Computed values

* Ag2SrSi2 (I4/mmm), at 4 GPa: DFT-PBE unit-cell parameter a 4.335 Å, unit cell dimension c 10.39 Å, D_calc 6.111 g/cm^3, average nearest-neighbor distance 2.621 Å, shortest bond length from Ag to its first coordination sphere 2.604 Å, longest Ag bond length in the first coordination shell 2.604 Å [experiment: Ag2SrSi2 (I4/mmm) at ambient pressure: a = 4.383, c = 10.464 Å (X-ray powder diffraction); Ag2SrSi2 (ThCr2Si2 type, I4/mmm) at ambient pressure: density = 5.94 g/cm³ (X-ray density, X-ray diffraction)]
* Cu3LaBa2O7 (Pmmm), at 7.5 GPa: DFT-r2SCAN unit-cell parameter a 3.824 Å, b 3.871 Å, unit cell dimension c 11.47 Å, D_calc 7.002 g/cm^3, average nearest-neighbor distance 2.075 Å, shortest bond length from O to its first coordination sphere 1.835 Å [experiment: Cu3LaBa2O7 (La-123 structure, Pmmm): a = 3.923, c = 11.782 Å (X-ray diffraction, on the paper's own axes)]
* Al2GaInSe6 (R3): DFT-PBEsol unit-cell parameter a 6.541 Å, unit cell dimension c 17.61 Å, D_calc 5.439 g/cm^3, average nearest-neighbor distance 2.544 Å, shortest bond length from Al to its first coordination sphere 2.527 Å, longest Al bond length in the first coordination shell 2.620 Å
* Pt2Rh2LaSm (Imm2): DFT-PBEsol unit-cell parameter a 5.367 Å, b 5.406 Å, unit cell dimension c 7.617 Å, D_calc 13.30 g/cm^3, average nearest-neighbor distance 2.838 Å, shortest bond length from Sm to its first coordination sphere 3.147 Å
* Pt2Al3 (P-3m1), at 12 GPa: DFT-PBE unit-cell parameter a 4.142 Å, unit cell dimension c 5.126 Å, D_calc 10.27 g/cm^3, average nearest-neighbor distance 2.473 Å, shortest bond length from Pt to its first coordination sphere 2.456 Å, longest Pt bond length in the first coordination shell 2.936 Å [experiment: Pt2Al3 (hexagonal, P-3m1) at ambient pressure: a = 4.209 Å; Pt2Al3 (phase not stated) at ambient pressure: density = 9.862 g/cm³ (phase stable below 1794 K, X-ray)]
* MgBe2P2 (P-3m1): DFT (LDA) unit-cell parameter a 3.601 Å, unit cell dimension c 6.130 Å, D_calc 2.516 g/cm^3, average nearest-neighbor distance 2.274 Å [experiment: a = 3.65, c = 6.222 Å (Guinier X-ray powder diffraction)]
* Ti2CaBaO6 (Fm-3m), -1.5% biaxial strain in the (111) plane: DFT-r2SCAN unit-cell parameter a 7.803 Å, D_calc 5.163 g/cm^3, average nearest-neighbor distance 2.108 Å, shortest bond length from O to its first coordination sphere 1.950 Å, longest O bond length in the first coordination shell 1.951 Å, (111) out-of-plane strain 0.947 %
* MoW3S3Se5 (P3m1): PBE+D3(BJ) unit-cell parameter a 3.231 Å, unit cell dimension c 25.07 Å, D_calc 8.343 g/cm^3, average nearest-neighbor distance 2.472 Å, shortest bond length from Se to its first coordination sphere 2.526 Å, longest Se bond length in the first coordination shell 2.534 Å
* Sn2VS3Se3 (P3m1): PBE+D3(BJ) unit-cell parameter a 3.618 Å, unit cell dimension c 17.46 Å, D_calc 5.213 g/cm^3, average nearest-neighbor distance 2.572 Å
* Cd4Te3Se (P-43m), +1% biaxial strain in the (111) plane: DFT-PBE unit-cell parameter a 6.542 Å, D_calc 5.407 g/cm^3, average nearest-neighbor distance 2.781 Å, shortest bond length from Se to its first coordination sphere 2.731 Å, longest Se bond length in the first coordination shell 2.740 Å, (111) out-of-plane strain -0.784 %
* NbMnSb2 (P-3m1): DFT-PBE unit-cell parameter a 3.960 Å, unit cell dimension c 6.268 Å, D_calc 7.633 g/cm^3, average nearest-neighbor distance 2.740 Å
* Fe10Mo2Tm (Immm): DFT-PBE unit-cell parameter a 4.714 Å, b 8.482 Å, unit cell dimension c 8.538 Å
* α-SnSe (Pnma), +1.2% biaxial strain in the (100) plane: rev-vdW-DF2 unit-cell parameter a 11.65 Å, b 4.259 Å, unit cell dimension c 4.492 Å, D_calc 5.892 g/cm^3, average nearest-neighbor distance 2.775 Å, shortest bond length from Sn to its first coordination sphere 2.775 Å [experiment: SnSe (alpha-SnSe, GeS type, orthorhombic Pnma): a = 11.502, b = 4.153, c = 4.443 Å (Pnma setting, powder x-ray diffraction, on the paper's own axes); unstrained SnSe (Pnma): density = 6.18 g/cm³ (theoretical (fully dense) density)]
* CrB-type AlHf, at 15 GPa: DFT-r2SCAN unit-cell parameter a 3.120 Å, b 10.49 Å, unit cell dimension c 4.146 Å, D_calc 10.06 g/cm^3, average nearest-neighbor distance 2.653 Å, shortest bond length from Hf to its first coordination sphere 2.772 Å [experiment: AlHf (Bf type, Cmcm) at ambient pressure: density = 9.07 g/cm³ (powder, X-ray density from cell); AlHf (Cmcm): a = 3.253, b = 10.822, c = 4.28 Å (on the paper's own axes)]
* ordered Ge0.5Si2.5N4 (Pm), +1.5% biaxial strain in the (010) plane: DFT-PBEsol unit-cell parameter a 7.792 Å, b 2.921 Å, unit cell dimension c 7.819 Å, D_calc 3.494 g/cm^3, average nearest-neighbor distance 1.756 Å, shortest bond length from Ge to its first coordination sphere 1.810 Å
* Co3C (Pnma): DFT-PBEsol unit-cell parameter a 4.877 Å, b 6.586 Å, unit cell dimension c 4.358 Å, D_calc 8.958 g/cm^3, average nearest-neighbor distance 1.929 Å, shortest bond length from C to its first coordination sphere 1.905 Å [experiment: a = 4.993, b = 6.707, c = 4.444 Å (diffraction reference data, on the paper's own axes), density = 8.4 g/cm³]